Simulation summary

BePbHgSe3 (beryllium lead mercury selenide) (Cm, #8); MACE-MPA-0 (machine-learned potential); V/N 28 Å3/atom
MnCoPt6Ni intermetallic (Fmm2, #42); PET-OMat-S (machine-learned potential); V/N 14 Å3/atom
YCoFeGe2 (yttrium cobalt iron germanide) (I-4m2, #119); DFT (PBEsol); V/N 15 Å3/atom
Re3Ir intermetallic (Pm-3m, #221); DFT (r2SCAN); V/N 15 Å3/atom
LiVPtHg (F-43m); PET-OMat-S+D3(BJ) (machine-learned potential); V/N 15 Å3/atom
AlCu5 intermetallic (P2/m, #10); vdW-DF2; V/N 13 Å3/atom
Mn3Fe4Co intermetallic (P2/m, #10), at 10 GPa; DFT (PBEsol); V/N 10 Å3/atom
BaAu2 intermetallic (Cmmm, #65); SOGGA; V/N 27 Å3/atom [experiment: BaAu2 (P6/mmm): volume = 27.44 Å³/atom (diffraction)]
CaLa2MnO6 (R-3); hybrid DFT (HSE06); V/N 13 Å3/atom
Ag3AuHg2O8 (silver gold mercury oxide) (P-1, #2), -1% uniaxial strain along [100]; DFT (PBEsol); V/N 13 Å3/atom
V3WC4 (vanadium tungsten carbide) (P4/mmm, #123); DFT (r2SCAN); V/N 9 Å3/atom
SrIn2O4 (Ama2); PET-OMAD-S+D3(BJ) (machine-learned potential); V/N 17 Å3/atom [experiment: SrIn2O4 (Pnma): volume = 13.10 Å³/atom (diffraction)]
CsPdAu3C6N6 (P312); DFT (r2SCAN); V/N 21 Å3/atom
KFeO6Br (P312, #149), at 5 GPa; MACE-MPA-0 (machine-learned potential); V/N 14 Å3/atom
Sc4TiMnCu6 (P-3m1); DFT (PBEsol); V/N 15 Å3/atom
TaNb6Co6 intermetallic (R-3m, #166), -1.5% biaxial strain in the (10-10) plane; SevenNet-l3i5 (machine-learned potential); V/N 14 Å3/atom
Ti4NiGaN2 (titanium nickel gallium nitride) (P-6m2, #187), -0.5% uniaxial strain along [1-100]; PET-OMat-S (machine-learned potential); V/N 13 Å3/atom
Fe4CoMn3B4 (iron cobalt manganese boride) (Amm2, #38); DFT (r2SCAN); V/N 9 Å3/atom
Na2CaSiSe4 (I-42m, #121); WC; V/N 26 Å3/atom
PbPd6Bi intermetallic (Amm2, #38); MACE-MPA-0 (machine-learned potential); V/N 18 Å3/atom
MnNi3Te2Se2 (Cmm2, #35); DFT (r2SCAN); V/N 21 Å3/atom
C12H12N2Te2 (P-1), at 4 GPa; rVV10; V/N 10 Å3/atom [experiment: C12H12N2Te2 (P-1) at ambient pressure: volume = 11.63 Å³/atom (93 K, diffraction)]
LaInS2 (R-3m), -3% biaxial strain in the (0001) plane; DFT (PBEsol); V/N 27 Å3/atom
Na2InBiI6 (sodium indium bismuth iodide) (R3, #146); DFT (LDA); V/N 37 Å3/atom